DFT results

| crystal | space group | case | theory | result | experiment |
|---|---|---|---|---|---|
| HP-bismuth trioxide | - | biaxial ε∥ = -1.6%, (0001) plane | HSE06 hybrid DFT | volume 15.8 Å³ per atom | unstrained Bi2O3 (P-421c): volume 16.91 Å³/atom (diffraction) |
| W5Ta4 | C2/m | on the lattice of W5Mo4 | r2SCAN meta-GGA | calculated band gap 0.00 eV | - |
| HfZr4Au | P4/mmm, no. 123 | - | HSE06 hybrid DFT | electronic density of states near the Fermi level (within about 0.2 eV) 0.884 states/eV per atom; shear modulus (VRH average) 48.80 GPa; VRH-averaged elastic modulus E 126.8 GPa; C11 175.5 GPa; C12 50.90 GPa; C13 88.91 GPa | - |
| strontium dioxide | C2/c, no. 15 | (001)-plane biaxial strain: -2.25%, cell clamped out of plane | AM05 | calculated minimum direct energy gap 3.248 eV | - |